Calculated properties

At the DFT-r2SCAN level, a (110)-oriented surface of LaPtGeSi (P2₁/m) (9.0 Å thick layer) shows an electronic density of states near the Fermi level (within about 0.2 eV) of 0.497 states/eV per atom.

At the OFR2 level, rutile WO2 (P42/mnm) shows an electronic density of states near the Fermi level (within about 0.4 eV) of 0.312 states/eV per atom.

At the DFT-r2SCAN level, PdPtSb2 (P-3m1) shows a cell length a of 4.131 angstrom, a unit cell dimension c of 5.631 angstrom, a mass per unit volume of 10.87 g/cc, an average nearest-neighbor distance ⟨dNN⟩ of 2.756 angstrom and a shortest interatomic distance of 2.742 angstrom.

According to DFT-PBEsol, Se_Br (2-fold site) in cesium tribromide (R3̄m) (site fraction 1/24) has a computed widest DOS gap near the Fermi level EF of 1.106 eV and a computed electronic gap between occupied and empty levels of 0.000 eV.

According to DFT-PBEsol, a (100)-oriented surface of Ti₂Pt intermetallic (I4/mmm) (9.4 Å thick layer) has a surface energy of 2.5 J/m².

At the WC level, Cl_P in Ti₅SbP₂ (I4/mcm) (25% Cl doping) shows an electronic density of states near the Fermi level (within about 0.4 eV) of 0.629 states/eV per atom.

According to DFT-r2SCAN, S substituting for As (site 4 of 5) in GaAl6P2As5 (Imm2) (1 in 10) has a cell length a of 3.956 angstrom, a unit-cell parameter b of 3.962 angstrom, a unit cell dimension c of 39.16 angstrom, an average nearest-neighbor distance at the 4-coordinate dopant site of 2.441 angstrom and a lattice volume change on a per-atom basis of -1.097 %.

At the DFT-r2SCAN level, neutral V_Pt (site 2 of 4) in Hf₂Pt₉Bi intermetallic (P4/mmm) (cell size N_atoms = 24) shows an avg. 1NN radial relaxation around the defect (+ outward, − inward) of -0.031 angstrom and a maximum host-atom displacement Δr_max of 0.057 angstrom.

According to DFT-HSE06, the (110) surface of GeTe2 (I-42d) (12.4 Å film) has a computed band gap of 0.6 eV. As measured, GeTe2 (phase not stated) has an optical gap of 0.7 eV (film, crystallised by annealing at 200 C, 100 nm thick, Tauc plot).

At the r2SCAN+SOC level, the (101) surface of MgPd5Al4 (P4/mmm) (8.9 Å film) (remark: doubtful: it includes the strain energy of another functional's geometry) shows a surface energy of 1.8 J/m².

At the BEEF-vdW level, MnAuSb (F-43m) shows an average volume per atom of 23 A^3/atom. Experimentally, it has a volume of 21.58 Å³/atom (diffraction).

According to vdW-DF2, VCr₄Mo₂ intermetallic (C2/m) has an electronic density of states near the Fermi level (within about 0.4 eV) of 0.678 states/eV per atom.

At the DFT-HSE06 level, Rh₄CoAl₅ intermetallic (P4/mmm) (remark: doubtful: it includes the strain energy of another functional's geometry) shows a formation energy per atom of -1.2 eV atom⁻¹.

According to DFT-PBEsol, SnGe₃C (Cm) has a computed band gap of 0.0 eV.

At the DFT (LDA) level, Zn_Co in Co₂Al₃ intermetallic (I4/mmm) (site fraction 1/10) (remark: doubtful: it includes the strain energy of another functional's geometry) shows a substitution energy E_sub of 1.6 eV.

According to optB88-vdW, the (110) surface of Ba4Mg5Y (P4/mmm) (8.7 Å film) has a work function Φ of 1.5 eV.

At the WC level, Sr_Ca in CaPdCuZn intermetallic (R3m) (site fraction 1/8) (remark: doubtful: it includes the strain energy of another functional's geometry) shows a substitution energy E_sub of 0.1 eV.

At the HISS level, Zn_Ga in a sheet of HgGaTeI (site fraction 1/9) shows a computed widest DOS gap near the Fermi level EF of 1.474 eV, a computed electronic gap between occupied and empty levels of 0.709 eV, a net spin magnetisation per cell of 1 Bohr magnetons and a maximum local spin moment of 0.169 Bohr magnetons.

At the DFT-r2SCAN level, a (0001)-oriented surface of Ga₂PAs (R3̄m) (13.0 Å thick layer) shows an average nearest-neighbor distance ⟨dNN⟩ of 2.406 angstrom, a separation of the film's two opposite outermost atomic planes of 10.69 angstrom and a shortest interatomic distance of 2.383 angstrom.

At the DFT-HSE06 level, the (010) surface of FrPbBi (Imm2) (10.8 Å film) shows an average nearest-neighbor distance ⟨dNN⟩ of 3.422 angstrom, a separation of the film's two opposite outermost atomic planes of 10.60 angstrom and a shortest interatomic distance of 3.016 angstrom.

According to DFT-PBEsol, a (100)-oriented surface of U₂Ru₂Sn intermetallic (P4/mbm) (3.7 Å thick layer) has a surface energy of 1.9 J/m².

According to DFT (LDA), a neutral O vacancy (2-fold site) in Hg2Sb2O7 (Fd-3m) (44-atom cell, from the pure elements) (remark: doubtful: it includes the strain energy of another functional's geometry) has a ΔEf of 3.5 eV.

According to DFT (LDA), BaPtZn₃ intermetallic (I4mm) has an electronic density of states near the Fermi level (within about 0.2 eV) of 0.471 states/eV per atom.

At the DFT-r2SCAN level, a (110)-oriented surface of NbPt₃Al₂ intermetallic (P4/mmm) (8.0 Å thick layer) shows a work function Φ of 4.7 eV.